DFT results

GeS2 in P42/nmc, Rh substituting for Ge, 1 in 8 / rVV10 / lattice parameter along the a axis: 3.521 Å / c lattice constant: 10.84 Å / avg. dopant–NN distance (4 neighbors): 2.259 Å / relative variation of the volume per atom: -1.428 %
CrGe2LiO6 in No. 15 / PBEsol / volume per atom: 11 Å³/atom; vs observed: CrGe2LiO6 (P21/c): volume 10.79 Å³/atom (295 K, diffraction)
CoFe11 in No. 187 / r2SCAN (remark: doubtful: it includes the strain energy of another functional's geometry) / ΔHf: 0.6 eV/atom
In2Mg6N in No. 123, neutral N monovacancy (VN), 36-atom cell / PBEsol / N(E) within ~0.4 eV of EF: 0.357 states/eV per atom
Cd4HgSe8Zn3 in No. 8, neutral Se monovacancy (VSe) (site 5 of 8), 32-atom cell / PBEsol / computed largest energy gap near the Fermi level: 0.714 eV / computed energy gap between occupied and unoccupied states: 0.714 eV
famatinite Cu3SbS4 in I-42m, Ga substituting for Cu (site 2 of 2), 1 in 12 / r2SCAN / energy of substitution: -0.1 eV
Al2OSc6 in No. 225, Se atom occupying an O lattice site (SeO), 1 in 4 / BEEF-vdW / N(E) within ~0.4 eV of EF: 1.023 states/eV per atom
Sn5S6Se4 in P3m1, neutral S vacancy (site 5 of 6), 45-atom cell / HSE06+D3(BJ) / computed largest energy gap near the Fermi level: 1.312 eV / computed energy gap between occupied and unoccupied states: 1.312 eV; vs observed: undoped SnS1.2Se0.8 (alloy, P-3m1): band gap 1.71 eV (300 K, piezoreflectance)
STe7W4 in No. 8, Sb atom occupying a Te lattice site (SbTe) (site 2 of 7), 1 in 14 / r²SCAN+rVV10 / energy of substitution: 1.2 eV
Mg2O4Si in No. 227, Bi atom occupying a Mg lattice site (BiMg), 6.25% Bi / DD-r²SCANH / computed energy gap between occupied and unoccupied states: 3.533 eV / total spin magnetic moment of the cell: 1 Bohr magnetons / highest spin moment of any atom: 0.310 Bohr magnetons
Ag5Pt (110) surface in No. 123, 6.0 Å film / PBEsol (remark: doubtful) / N(E) within ~0.2 eV of EF: 0.415 states/eV per atom
PuRu (110) surface in No. 221, 7.0 Å film / PBEsol (remark: doubtful) / mean NN distance: 2.745 Å / height difference between the highest and lowest nuclei in the film: 4.950 Å / min. internuclear distance: 2.585 Å
Al3CoIr2Rh3Ti3 in No. 44 / r2SCAN / K0: 223 GPa
cubic SrTiO3 in Pm-3m, Hf substituting for Sr, 1 in 8 / PBEsol (remark: doubtful: the cell's symmetry or starting geometry may have kept it from a lower structure) / total spin magnetic moment of the cell: 0.227 Bohr magnetons / highest spin moment of any atom: 0.020 Bohr magnetons
RhCo7 in Fm-3m, Mn substituting for Rh, 1 in 4 / r2SCAN / lattice parameter along the a axis: 7.136 Å / avg. dopant–NN distance (12 neighbors): 2.526 Å / relative variation of the volume per atom: -0.393 %
Br2Cl4Cs2Zr (100) surface in No. 12, 12.8 Å film / HSE06 / surface energy: 0.1 J/m²
Al3NbNi2 in No. 123 / WC / ΔHf: -0.6 eV/atom
Sc2Cr2CSi2 in C2/m, (010) surface, 8.6 Å film / PET-OMat-S (machine-learned potential) / surface energy: 2.1 J/m²
Hf7Zr3 in Immm / PBEsol / ΔHf: 0.0 eV/atom
Fe4MgRh5 in No. 123 / r2SCAN / minimum optical phonon frequency ω_min at the Γ point (imaginary modes negative): 71.39 1/cm
MgSeTe3Zn3 in No. 160, As atom occupying a Se lattice site (AsSe), 1 in 4 / PBEsol (remark: doubtful) / total spin magnetic moment of the cell: 0.400 Bohr magnetons / highest spin moment of any atom: 0.046 Bohr magnetons
S2Se6Sn3Ti in No. 156, neutral Ti-on-Sn antisite defect (TiSn) (site 2 of 3), 36-atom cell / LDA / total spin magnetic moment of the cell: 0.000 Bohr magnetons / highest spin moment of any atom: 0.000 Bohr magnetons
AlHfNi in No. 189, Fe atom occupying a Ni lattice site (FeNi) (6-fold site), 1 in 9 / WC (remark: doubtful: it includes the strain energy of another functional's geometry) / energy of substitution: 1.0 eV
AlCu2Ni3 in No. 147, neutral H interstitial (H_i), 36-atom cell, from the pure elements / r²SCAN+rVV10 / formation energy E_f: -0.5 eV
TeZr2 (100) surface in No. 12, 15.2 Å film / HSE06 / N(E) within ~0.2 eV of EF: 0.551 states/eV per atom
CCo2NiSc in No. 123, neutral Co-on-Sc antisite defect (CoSc), 30-atom cell / r2SCAN / N(E) within ~0.4 eV of EF: 0.606 states/eV per atom / spin polarization near the Fermi level: -32.96 % / total spin magnetic moment of the cell: 20.14 Bohr magnetons / highest spin moment of any atom: 2.189 Bohr magnetons
Al4Mo in No. 87 / PBEsol / N(E) within ~0.2 eV of EF: 0.519 states/eV per atom
Br2ClHK4 in No. 10, neutral Cu interstitial (Cu_i), 32-atom cell / r2SCAN / computed largest energy gap near the Fermi level: 1.493 eV / computed energy gap between occupied and unoccupied states: 1.493 eV
HfO8Zr3 in No. 121, neutral Hf monovacancy (VHf), 48-atom cell / r2SCAN / total spin magnetic moment of the cell: 4.001 Bohr magnetons / highest spin moment of any atom: 0.676 Bohr magnetons
Ba3O7Sn2 in No. 10, K atom occupying a Ba lattice site (KBa) (8-fold site), 1 in 6 / r²SCAN+D3(BJ)-ATM / total spin magnetic moment of the cell: 1 Bohr magnetons / highest spin moment of any atom: 0.276 Bohr magnetons
Al4AsGa6P8Sb in No. 6 / B3LYP (remark: doubtful: it includes the strain energy of another functional's geometry) / energy of mixing ΔE_mix (reference states: Ga3Al2P4As and Ga3Al2P4Sb, both in space group R3m): 1.263 meV/atom
CoGe2 (101) surface in No. 140, 7.5 Å film / BLYP (remark: doubtful: it includes the strain energy of another functional's geometry) / surface energy: 0.3 J/m²